We ran r²SCAN on the Rh-Pt-Be compound RhPtBe2 (P4/mmm) and found that its formation energy per atom is -0.77 eV per atom.
We ran time-dependent r²SCAN on Ru2BH (P63/mmc) and found that its energy of the dominant peak in the electron energy-loss spectrum from time-dependent DFT is 30.2 eV.
When WNbO2Cl6 (Imm2) is calculated with r²SCAN+rVV10, the calculated minimum direct energy gap is 0.26 eV.
As measured, Bi2O3 (P-421c) has a band gap of 2.58 eV (β, tetragonal). When Bi2O3 (P-421c) is calculated with HSE, the calculated minimum direct energy gap is 2.56 eV and the calculated band-gap energy (incl. SOC) is 2.41 eV.
We ran r²SCAN on potassium aluminum tungsten oxide (KAlWO5) (Cc) and found that its formation energy per atom is -2.61 eV per atom.
When ZnInAlO4 (R3m) is calculated with r²SCAN, static, by perturbation theory, the static powder d_eff is 1.53 pm/V and the largest static nonlinear optical coefficient d for parallel polarisations is 2.22 pm/V.
We ran r²SCAN on PtSiS (Pbca) and found that its lattice thermal conductivity along the most conductive direction at 300 K (BTE, r2SCAN) is 37.35 W m-1 K-1, its cutoff MFP giving half of the total lattice thermal conductivity at 300 K by the BTE with the r2SCAN meta-GGA is 195.5 nm, its average lattice thermal conductivity κL at 300 K without isotope scattering (Boltzmann transport equation, r2SCAN) is 29.98 W m-1 K-1 and its four-phonon contribution to the total scattering rate of heat-carrying phonons at 300 K (BTE, r2SCAN) is 4 %.
We ran r²SCAN with independent particles and HSE06's gap on sodium barium titanium nitride (Na2BaTi2N4) (I4_1/acd) and found that its high-frequency dielectric constant ε∞ in the independent-particle approximation is 5.59, its νd is 10.7, its spread of the absorption onset energy E_onset between polarisations is 0.06 eV, its photovoltaic efficiency limit for an absorber thickness of 500 nm is 4.5 % and its linear absorption coefficient at a wavelength of 589 nm is 0.00 per μm.
We ran r²SCAN on bismuth gold oxide (BiAuO2) (P2_1/m) and found that its formation energy per atom is -0.82 eV per atom.
We ran r²SCAN, quasi-harmonic to first order on potassium boride (KB6) (Pm-3m) and found that its average linear CTE at 300 K (r2SCAN) is 4.9 ppm/K, its linear thermal expansivity α averaged from 300 K to 1000 K using the r2SCAN meta-GGA is 7.2 ppm/K and its Grüneisen γ (300 K, r²SCAN) is 0.86.
We ran r²SCAN on sodium aluminum phosphide (Na3AlP2) (Ibam) (temperature: 300) and found that its four-phonon contribution to the total scattering rate of heat-carrying phonons at 300 K (BTE, r2SCAN) is 19 %.
When CsSbS2 (C2/c) is calculated with r²SCAN, the formation energy per atom is -0.87 eV per atom.
We ran r²SCAN on Li2PdSn2 (I41/amd) and found that its formation energy per atom is -0.50 eV per atom.
When AgSeS (Pmn21) is calculated with r²SCAN, the smallest principal plasma frequency is 4.22 eV, the largest principal plasma frequency is 4.91 eV, the root-mean-square band velocity at EF is 6.32 10⁵ m/s, the ρ × λ is 15.3 10⁻¹⁶ Ω m², the ρλ figure of merit along the optimum axis is 13.3 10⁻¹⁶ Ω m² and the product of bulk resistivity and mean free path along the least favourable axis is 17.3 10⁻¹⁶ Ω m².
When the Ti-Re-Ga compound Ti2ReGa (Fm-3m) is calculated with r²SCAN, the r2SCAN electron-phonon resistivity at 300 K in the lowest-resistivity direction is 39.16 micro-ohm cm, the r2SCAN electrical resistivity anisotropy ratio (max/min) is 1, the phonon-limited resistivity at 77 K from the Ziman formula (r2SCAN) is 4.93 micro-ohm cm, the r2SCAN phonon-limited TCR at 300 K is 0.379 % per K, the electron transport lifetime τtr at 300 K (Drude model, r2SCAN) is 19.4 fs and the plasma energy ħω_p (r2SCAN) is 2.54 eV.
When Cs3SbS4 (I-43m) is calculated with r²SCAN, the density is 3.55 g cm⁻³, the energy relative to competing phases is 49 meV/atom and the cohesive energy Ec is 3.12 eV per atom.
When SnSiO3 (R-3) is calculated with HSE, the calculated minimum direct energy gap is 4.36 eV and the density is 4.33 g cm⁻³.
We ran r²SCAN on LiInSi2O6 (C2/c) and found that its magnetization M is 0.00 μ_B/atom.
We ran r²SCAN on the Ba-Pt-In compound BaPtIn2 (Cmcm) and found that its volume per atom is 27.1 A^3/atom.
We ran r²SCAN+rVV10 on PdRb2I2Br4 (I4/mmm) and found that its electron effective mass for density of states calculations is 0.406 m_e, its minimum directional electron effective mass is 0.058 m_e, its electron effective mass in the heaviest direction is 1.244 m_e, its interband spacing to the next-higher band at the electron band edge is 0.88 eV, its hole density-of-states effective mass is 4.084 m_e and its smallest principal effective mass of holes is 0.981 m_e.
We ran r²SCAN, from the optical spectrum on the Ba-Ni-Sn compound BaNiSn2 (Cmcm) and found that its intraband plasma frequency is 3.92 eV.
Experiment gives Tl2CdSnTe4 (I-42m) a volume of 32.02 Å³/atom (175 K, diffraction). We ran r²SCAN+rVV10 on thallium cadmium tin telluride (Tl2CdSnTe4) (I-42m) and found that its volume per atom is 32.7 A^3/atom.
We ran r²SCAN on calcium iridium germanide (CaIr2Ge2) (I4/mmm) and found that its magnetization M is 0.00 μ_B/atom.
We ran r²SCAN on half-Heusler RhHfSb and found that its density is 10.89 g cm⁻³, its energy relative to competing phases is -299 meV/atom and its cohesive energy Ec is 5.84 eV per atom.